First-principles data

| crystal | symmetry | system | functional | volume [Å³ per atom] | experiment |
|---|---|---|---|---|---|
| wurtzite InSb | P63mc | - | PBE | 36.5 | InSb (F-43m): volume 33.98 Å³/atom (diffraction) |
| Ca3In | Fm-3m | -2% biaxial strain in the (001) plane | MACE-MPA-0 (machine-learned potential) | 31.6 | - |
| ZrTiN2 | P4/mmm | - | r2SCAN | 10.9 | - |
| Cd2ZnSe3 | #156 | - | r2SCAN | 26.7 | - |
| Cd3In2SiO8 | #8 | (100) in-plane biaxial strain of -2% | PBE | 13.4 | - |
| CuAl | Pm-3m | - | LDA | 12.5 | CuAl (C2/m): volume 14.03 Å³/atom (diffraction) |
| FePtNi6 | #25 | (001) in-plane biaxial strain of -0.5% | MACE-MPA-0 (machine-learned potential) | 11.6 | - |
| InAlN2 | #156 | - | PBE | 13.3 | - |
| YLuSi2O7 | #12 | (100) in-plane biaxial strain of -0.5% | PBEsol | 12.7 | - |
| Ge2BiSb3Se8 | #21 | - | PET-OMAD-S (machine-learned potential) | 25.7 | - |
| Ba2ZrTiO6 | #123 | uniaxial strain ε = -0.75% along [110] | MACE-MPA-0 (machine-learned potential) | 14.3 | - |
| Ba3ZrTi2O9 | Cmm2 | -0.8% biaxial strain in the (100) plane | PET-MAD-S 1.6 (machine-learned potential) | 13.5 | - |
| K3NaCr2O8 | P-3m1 | - | PBEsol | 15.4 | volume 15.96 Å³/atom (diffraction) |
| Ti4CrN5 | #87 | - | PBEsol | 9.1 | - |
| Ge2Ga2O5 | #164 | - | rev-vdW-DF2 | 11.9 | - |
| Ba2SnTiO6 | #225 | uniaxial strain ε = +2% along [001] | PBEsol | 13.5 | - |
| BaCaTi2O6 | #25 | - | PBE | 13.1 | - |
| MgHgZn2Te4 | Cm | - | PET-OMat-S (machine-learned potential) | 32.5 | - |
| lithium aluminum oxide (LiAlO2) | #156 | - | rigid-ion Morse (force field) | 9.7 | LiAlO2 (P41212): volume 10.43 Å³/atom (345 K, diffraction) |
| Si2CGe | #115 | - | LDA | 14.8 | - |
| Cs2RbSn3I9 | #164 | - | PBE | 49.4 | - |
| molybdenum (Mo) | - | - | r2SCAN | 15.7 | volume 15.57 Å³/atom (diffraction) |
| TaNbC2 | #166 | - | PBE | 11.2 | - |
| In3P2Sb | #119 | - | MACE-MPA-0 (machine-learned potential) | 29.6 | - |
| Zn2AsBr | #156 | - | PBEsol | 25.0 | - |
| BaCuTiO4 | I4mm | at 8 GPa | PBE | 12.3 | - |
| BST50 (BaSrTi2O6) | #123 | - | PET-OMat-S (machine-learned potential) | 12.7 | - |
| MgLa2TiO6 | #14 | (001) in-plane biaxial strain of -1.5% | PET-MAD-S 1.6 (machine-learned potential) | 11.9 | unstrained MgLa2TiO6 (P21/c): volume 12.10 Å³/atom (diffraction) |
| Zr8Co3Cu | C222 | - | PBE | 18.5 | - |
| ZrPd3Si2Ge2 | #6 | - | MACE-MPA-0 (machine-learned potential) | 16.7 | - |
| cubic germanium monotelluride | #225 | - | LDA | 25.5 | volume 26.81 Å³/atom (diffraction) |
| Ga2SeS | #156 | uniaxial strain ε = +2% along [1-100] | SevenNet-l3i5+D3(BJ) (machine-learned potential) | 23.2 | - |